- 2H-calcium digermanide, +2% isotropic strain within the (0001) plane: PBE average volume per atom 24.8 Å³ per atom
- CdCl<sub>2</sub> (cadmium chloride) (space group R-3m), +2% isotropic strain within the (0001) plane: r2SCAN+D3(BJ)-ATM strain energy per atom 4.220 meV/atom, average in-plane stress (tensile positive) 1.326 GPa
- macedonite (PTO), +3% isotropic strain within the (001) plane: PET-OMat-S (machine-learned potential) (remark: doubtful: it relaxed to a cell whose proportions differ from the given one's by over 8%) average volume per atom 13.7 Å³ per atom; vs experimental value: unstrained PbTiO3 (P4mm): volume = 12.68 Å³/atom (298 K, diffraction)
- SnZn<sub>4</sub>SSe<sub>4</sub> (space group C2/m): PET-OMat-S (machine-learned potential) (remark: without LO-TO splitting) highest Γ-point phonon frequency 234 cm^-1
- Re<sub>3</sub>Mn<sub>3</sub>In<sub>2</sub>C<sub>2</sub> (space group Pmmm): PBEsol (remark: not the ground state) magnetic moment 0.68 μB per atom
- MnTe (manganese telluride) (space group Cmcm), uniaxially strained by -3% along [010]: PBEsol average volume per atom 20.7 Å³ per atom; vs experimental value: unstrained MnTe (P63/mmc): volume = 26.62 Å³/atom (diffraction)
- Mg2AsCl (space group R3m): r²SCAN theoretical minimum vertical band gap 0.390 eV
- Si<sub>6</sub>C<sub>5</sub>Ge (space group P3m1): revPBE (remark: doubtful) density of states N(E) averaged over approximately E<sub>F</sub> ± 0.4 eV 0.144 states/eV per atom
- MgCo<sub>2</sub>Sn<sub>2</sub>S<sub>2</sub> (space group C2/m): PET-OMat-S (machine-learned potential) frequency of the lowest Γ-point optical mode (negative values denote imaginary frequencies) -48.00 cm^-1
- Ta<sub>3</sub>AlC<sub>2</sub> MAX phase, +1.2% isotropic strain within the (10-10) plane: r²SCAN average volume per atom 13.4 Å³ per atom; vs experimental value: unstrained Ta3AlC2 (P63/mmc): volume = 13.18 Å³/atom (293 K, diffraction)
- In<sub>3</sub>Al<sub>2</sub>As<sub>4</sub>Bi (space group R3m): rSCAN theoretical band gap 0.00 eV
- HfSe<sub>2</sub> (hafnium diselenide) (space group P4<sub>2</sub>/nmc): revPBE average volume per atom 24.3 Å³ per atom